DFT results

ZnCdO2 [Cm], (010) slab, 5.1 Å thick film
functional: r2SCAN
E_vac − E_VBM: 5.91 eV

CuPt-type GaInAs2, (11-20) slab, 8.3 Å thick film
functional: PBEsol
mean nearest-neighbor separation: 2.488 Å
film thickness t from the outermost nuclear positions: 7.075 Å
minimum atomic pair distance r_min: 2.434 Å

SnMg, thin (100)-oriented layer, ~11 Å thick, indexed on the ordered crystal's axes
functional: LDA
electronic DOS in a window of about ±0.2 eV centered on the Fermi energy: 0.441 states/eV per atom

AlAgTe2 [Pm], Cd(Ag) defect (site 3 of 4), 25% Cd substitution
functional: PBE
electronic DOS in a window of about ±0.4 eV centered on the Fermi energy: 0.467 states/eV per atom

Al3Ru2, thin (001)-oriented layer, about 14 Å thick, with germanium in place of the outermost aluminum
functional: rSCAN
electronic DOS in a window of about ±0.2 eV centered on the Fermi energy: 0.236 states/eV per atom

Sn3CdO4 [Amm2], ultrathin sheet, 2-layer
functional: PBE+D3(BJ)
calculated bandgap energy: 0.56 eV

Na6CdCl8 [Fm-3m]
functional: SevenNet-0+D3(BJ) (machine-learned potential)
Voigt–Reuss–Hill shear modulus: 13.40 GPa
Hill Young's modulus EH: 34.09 GPa
C11: 50.06 GPa
C12: 12.36 GPa
C44: 10.64 GPa
Poisson's ratio νH in the Hill approximation: 0.272

CuCrS2 [R3m], neutral Cu-on-Cr antisite, 28-atom cell
functional: r2SCAN
average nearest-neighbor outward relaxation at the defect site: 0.026 Å
maximum displacement of a host atom from its unrelaxed position: 0.167 Å

thortveitite-type Mg2As2O7, (110) slab, 10.4 Å thick film
functional: MACE-MPA-0 (machine-learned potential)
remark: doubtful: the cells may differ in a second way, such as a distortion that only some of them made, so their differences needn't come from the stated change
γ_surf: 0.45 J m-2

PtTiSi [F-43m]
functional: PBE
hole effective mass mh* harmonically averaged over directions: 0.762 m₀
highest phonon frequency at q = 0 for the cell used in the calculation: 355.2 1/cm

θ-Al2O3 [C2/m], neutral O vacancy (site 3 of 3), 30-atom cell, Al-rich
functional: PBE
remark: doubtful: it includes the strain energy of another functional's geometry
energy of formation: 1.62 eV

VHfTi2O8 [Pm]
functional: PBE
enthalpy of formation: -2.97 eV atom⁻¹

MoWSe4 [Pmmn]
functional: optB88-vdW
hole effective mass mh* harmonically averaged over directions: 0.895 m₀

InKTe2 [I4/mcm], (101) slab, 5.7 Å thick film
functional: HSE06@PBE
E_vac − E_VBM: 4.91 eV

Ga3Al2P4As [Imm2], neutral Ga vacancy (next to 2 As and 2 P), 30-atom cell
functional: optB88-vdW
remark: doubtful
net magnetic moment of the simulation cell (spin only): 0.444 μB
max. atomic spin moment ms: 0.116 μB

InAg [P-6m2], (11-20) slab, 6.4 Å thick film
functional: LDA
WF: 4.11 eV

GaIn2Sb3 [Imm2], (010) slab, 6.8 Å thick film
functional: r2SCAN
CBM depth below vacuum: 4.45 eV

GaInO3 [R-3], (0001) slab, 14.1 Å thick film
functional: PBE
remark: doubtful: it includes the strain energy of another functional's geometry
γ_surf: 1.11 J m-2

FeNi [Cmmm], (010) slab, 10.8 Å thick film
functional: PBE
mean nearest-neighbor separation: 2.485 Å
film thickness t from the outermost nuclear positions: 8.918 Å
minimum atomic pair distance r_min: 2.463 Å

KCl, thin (110)-oriented layer, about 11 Å thick, with silver in place of the outermost potassium
functional: PBE
calculated Eg^dir: 2.337 eV

Sb2Se3 [Pnma], ultrathin sheet, 1-layer-thick film
functional: rev-vdW-DF2
CBM depth below vacuum: 4.71 eV
expt.: Sb2Se3 (Pnma): electron affinity 4.15 eV

Hg2Cd3S3Se2 [R3m], (11-20) slab, 4.3 Å thick film
functional: r2SCAN+D3(BJ)-ATM
calculated Eg^dir: 1.913 eV

Zn2MgTe3 [P-4m2], V(Zn)⁰ defect (site 1 of 2), 24 atoms per supercell
functional: PBEsol
average nearest-neighbor outward relaxation at the defect site: -0.201 Å
maximum displacement of a host atom from its unrelaxed position: 0.259 Å

SnSe2 [I-42d], (110) slab, 13.4 Å thick film
functional: HSE06@PBE
E_vac − E_VBM: 6.79 eV

WSeS [C2/m], sheet, 2 layers
functional: PBE
calculated Eg^dir: 1.523 eV
expt.: WSeS (alloy, P63/mmc): optical gap 1.77 eV (1 layer, micro-photoluminescence peak)

TiSiC2 [P63mc]
functional: PBE
wavenumber of the lowest-lying optical phonon at the Brillouin zone centre (negative if imaginary): 81.30 1/cm

MgNi2AgGe2 [Pmn21], (100) surface, 4.0 Å film
functional: PBE
mean nearest-neighbor separation: 2.440 Å
film thickness t from the outermost nuclear positions: 2.567 Å
minimum atomic pair distance r_min: 2.312 Å

Sb2AsClBr2 [Pmn21], ultrathin sheet, 2-layer
functional: HSE06@PBE
remark: doubtful: the cells may differ in a second way, such as a distortion that only some of them made, so their differences needn't come from the stated change
CBM depth below vacuum: 4.19 eV

Ba4HfZr3S12 [P-1]
functional: r2SCAN
average volume per atom: 25.0 Å^3/atom

SnO [Pmmn], Ga(Sn) defect, 12.5% Ga-doped, under -1.6% (100) epitaxial strain
functional: LDA
electronic DOS in a window of about ±0.4 eV centered on the Fermi energy: 0.129 states/eV per atom

IrTaSi2 [Pmn21], (010) slab, 11.2 Å thick film
functional: revPBE
remark: doubtful: it includes the strain energy of another functional's geometry
γ_surf: 1.66 J m-2

Al3P2As [P1], Se(As) defect (site 1 of 2), 1 in every 4 substituted
functional: PBE
remark: doubtful
net magnetic moment of the simulation cell (spin only): 0.276 μB
max. atomic spin moment ms: 0.009 μB